DFT results

With r2SCAN+SOC, we obtain for V_Ba⁰ in BaRhCu2 (R3m) (supercell of 32 atoms) (remark: doubtful: the average over energy may be far from the value at the Fermi level itself, and can even change the other way) an electronic DOS in a window of about ±0.4 eV centered on the Fermi energy of 0.518 states/eV per atom.
With r2SCAN+D3(BJ), we obtain for 2H-NbSe2 (P63/mmc) an electronic DOS in a window of about ±0.4 eV centered on the Fermi energy of 0.705 states/eV per atom.
With HSE03, we obtain for S_N in Ti4ZnInN2 (P-6m2) (1-in-8 replacement) an electronic DOS in a window of about ±0.4 eV centered on the Fermi energy of 0.371 states/eV per atom.
Calculations on a neutral Mo vacancy in TaNb2W2Mo (Amm2) (24-atom cell) with HSE06 yield an electronic DOS in a window of about ±0.4 eV centered on the Fermi energy of 0.683 states/eV per atom.
With r2SCAN+D3(BJ)-ATM, we obtain for V2Al3 (P4132) an electronic DOS in a window of about ±0.4 eV centered on the Fermi energy of 0.774 states/eV per atom.
With HSE06, we obtain for Mg_Ga⁰ (site 1 of 3) in MgGa5 (C2/m) (supercell of 36 atoms) an electronic DOS in a window of about ±0.4 eV centered on the Fermi energy of 0.325 states/eV per atom.
Calculations on Na substituting for Sn in α-Sn (Fd-3m) (1 in 32) with r2SCAN+SOC yield an electronic DOS in a window of about ±0.4 eV centered on the Fermi energy of 0.222 states/eV per atom.
With PBEsol, we obtain for Pd3Ni5 (Cmmm) an electronic DOS in a window of about ±0.4 eV centered on the Fermi energy of 1.508 states/eV per atom, a degree of spin polarisation around E_F of -59.82 % and a highest spin moment of any atom of 0.761 μB.
Calculations on V_Ba⁰ (next to 2 Cu, 2 Ge and 8 Si) in Ba2CuGeSi2 (Fmmm) (supercell of 24 atoms) with r2SCAN+SOC yield an electronic DOS in a window of about ±0.4 eV centered on the Fermi energy of 0.389 states/eV per atom.
Calculations on Hf3MnIr2 (P4/mmm) with LDA yield an electronic DOS in a window of about ±0.4 eV centered on the Fermi energy of 0.575 states/eV per atom.
Calculations on ZnV2O4 (I41/amd) with r²SCAN (remark: not the ground state) yield an electronic DOS in a window of about ±0.4 eV centered on the Fermi energy of 0.510 states/eV per atom, a degree of spin polarisation around E_F of 99.72 % and a highest spin moment of any atom of 1.641 μB. As measured, it has an ordered moment of 0.65 μB (for V, 1.8 K, neutron powder diffraction).
Calculations on V_Si⁰ in titanium monosilicide (TiSi) (Cmmm) (supercell of 32 atoms) with r2SCAN+rVV10 yield an electronic DOS in a window of about ±0.4 eV centered on the Fermi energy of 0.601 states/eV per atom.
With HSE06, we obtain for Ga substituting for Ge in Sr2Au4Al3Ge (P-4m2) (1 in 4) an electronic DOS in a window of about ±0.4 eV centered on the Fermi energy of 0.350 states/eV per atom.
With r²SCAN, we obtain for V_Se⁰ (4-fold site) in Mn4CrSe8 (R-3m) (supercell of 26 atoms) an electronic DOS in a window of about ±0.4 eV centered on the Fermi energy of 0.349 states/eV per atom, a degree of spin polarisation around E_F of 59.43 %, a net μ_spin per cell of 37.9 μB and a highest spin moment of any atom of 4.239 μB.
With r2SCAN-L, we obtain for Cu_Ti⁰ in Ti2Cu3Al3 (Pmmm) (supercell of 32 atoms) an electronic DOS in a window of about ±0.4 eV centered on the Fermi energy of 0.666 states/eV per atom.
Calculations on Ni_V in SrVO2H (P4/mmm) (1-in-8 replacement) with PBEsol+U yield an electronic DOS in a window of about ±0.4 eV centered on the Fermi energy of 0.172 states/eV per atom, a degree of spin polarisation around E_F of 99.99 %, a net μ_spin per cell of 15 μB and a highest spin moment of any atom of 1.818 μB.
With r²SCAN, we obtain for Rh3Co13 (P-6m2) an electronic DOS in a window of about ±0.4 eV centered on the Fermi energy of 0.804 states/eV per atom, a degree of spin polarisation around E_F of -64.85 % and a highest spin moment of any atom of 2.058 μB.
Calculations on Yb2Pd2In (P4/mbm) with HSE06 yield an electronic DOS in a window of about ±0.4 eV centered on the Fermi energy of 0.376 states/eV per atom.
Calculations on V_Al⁰ (4-fold site) in Sr2AuZn4Al3 (P-4m2) (supercell of 40 atoms) with PBEsol yield an electronic DOS in a window of about ±0.4 eV centered on the Fermi energy of 0.461 states/eV per atom.
Calculations on Zn_Al in CuInAl (Ima2) (12.5% Zn doping) with PBEsol yield an electronic DOS in a window of about ±0.4 eV centered on the Fermi energy of 0.357 states/eV per atom.
With HISS, we obtain for Ni_S⁰ (next to 3 Co and 1 Ni) in Co5NiS8 (I-4m2) (supercell of 28 atoms) an electronic DOS in a window of about ±0.4 eV centered on the Fermi energy of 0.270 states/eV per atom.
With PBEsol, we obtain for Ta_Nb (site 3 of 4) in Nb8RuAl3C4 (Imm2) (6.25% Ta doping) an electronic DOS in a window of about ±0.4 eV centered on the Fermi energy of 0.416 states/eV per atom.
With TASK, we obtain for ZnCuAl4O8 (F-43m) an electronic DOS in a window of about ±0.4 eV centered on the Fermi energy of 0.224 states/eV per atom, a degree of spin polarisation around E_F of -98.79 % and a highest spin moment of any atom of 0.663 μB.
With r²SCAN, we obtain for Ta_In in PdIn (Pm-3m) (1-in-16 replacement) an electronic DOS in a window of about ±0.4 eV centered on the Fermi energy of 0.404 states/eV per atom.